Simulation summary

palladium fluoride (PdF4) in Fdd2, +0.8% biaxial strain parallel to (001) by MACE-MPA-0+D3(BJ) (machine-learned potential) => atomic volume 13.6 Å³/atom; vs measured: unstrained PdF4 (Fdd2): volume 12.57 Å³/atom (diffraction)
Cd2ZnSTe2 in I-4m2 by PET-OMAD-S+D3(BJ) (machine-learned potential) => atomic volume 27.8 Å³/atom
gallium aluminum nitride (GaAlN2) in Pmc2_1 by MACE-MPA-0 (machine-learned potential) => atomic volume 11.2 Å³/atom
Al3Cu2NiScY2 in Amm2 by GGA-PBEsol => atomic volume 17.6 Å³/atom
VNbMgO2F8 in Cm by LDA+U => atomic volume 13.4 Å³/atom
NiCuSb2 in P-3m1 by WC => atomic volume 18.1 Å³/atom; vs measured: volume 18.26 Å³/atom (diffraction)
scheelite-type LuVO4 in I41/a by LDA => atomic volume 10.9 Å³/atom; vs measured: LuVO4 (I41/amd): volume 12.80 Å³/atom (298 K, diffraction)
Cu2ScLuO2S2 in P4mm by PBEsol+U+D3(BJ)-ATM => atomic volume 13.4 Å³/atom
1T-PtS2 in P-3m1, at 6 GPa by PET-OMat-S+D3(BJ) (machine-learned potential) => atomic volume 15.9 Å³/atom; vs measured: PtS2 (P-3m1) at ambient pressure: volume 18.26 Å³/atom (diffraction)
antiperovskite AlGd3C by HSE => atomic volume 24.3 Å³/atom
Al2In4As3Sb3 in P3m1 by r²SCAN => atomic volume 29.9 Å³/atom
Zn2Cd4SSe5 in P3m1 by GGA-PBEsol => atomic volume 25.6 Å³/atom
K2CaZrS4 in P2/m by BEEF-vdW => atomic volume 25.5 Å³/atom
Hg3SSe2 in P3m1 by PET-OMat-S (machine-learned potential) => atomic volume 29.5 Å³/atom
Ti-Mn-Pt compound TiMnPt2 in I4/mmm by r²SCAN => atomic volume 15.0 Å³/atom
zirconium vanadium nitride (ZrV2N3) in P4/mmm by GGA-PBEsol => atomic volume 9.8 Å³/atom
lithium yttrium lutetium arsenide (Li6YLuAs4) in C2/m, +1% biaxial strain parallel to (100) by r²SCAN => atomic volume 17.4 Å³/atom
CdIn2PbAs4 in I-42m by HISS+SOC => atomic volume 28.4 Å³/atom
hexagonal BaBr2 in P-62m, +3% uniaxial strain along [1-100] by r²SCAN => atomic volume 34.6 Å³/atom; vs measured: unstrained BaBr2 (Pnma): volume 33.90 Å³/atom (diffraction)
Ga7NAs6 in I-4m2 by PET-OMAD-S (machine-learned potential) => atomic volume 20.7 Å³/atom
Ag2TeI4 in I4/m by AM05 => atomic volume 39.6 Å³/atom
Ba-Rh-Zn compound BaRh2Zn in C2/m by HISS => atomic volume 23.3 Å³/atom
RbAgPo in P4/nmm by PBEsol+D3(BJ)-ATM+SOC => atomic volume 31.7 Å³/atom
Fe-Rh-Al compound FeRh3Al2 in P4/mmm by SevenNet-l3i5 (machine-learned potential) => atomic volume 13.3 Å³/atom
AlHfBi in P4/nmm by HSE => atomic volume 22.9 Å³/atom
HfZr2C3 in P3m1, +0.8% biaxial strain in the (0001) plane by HSE => atomic volume 16.3 Å³/atom
TlSiS3 in P-31m, +1% biaxial strain parallel to (0001) by rVV10 => atomic volume 23.8 Å³/atom
Pt-Ag-Ti-Cu compound Pt4AgTiCu4 in Pmmm by HSE => atomic volume 14.2 Å³/atom
V-Al compound V5Al in Cmmm by HSE => atomic volume 13.4 Å³/atom
In5As2P3 in R3m by GFN1-xTB (tight binding) => atomic volume 27.1 Å³/atom
zirconium titanium silver nitride (ZrTi2AgN) in P4/mmm, uniaxial [110] strain of +1% by r²SCAN => atomic volume 15.4 Å³/atom
magnesium gold gallium selenide (Mg2AuGaSe4) in I-42m, at p = 2 GPa by r2SCAN+D3(BJ) => atomic volume 24.1 Å³/atom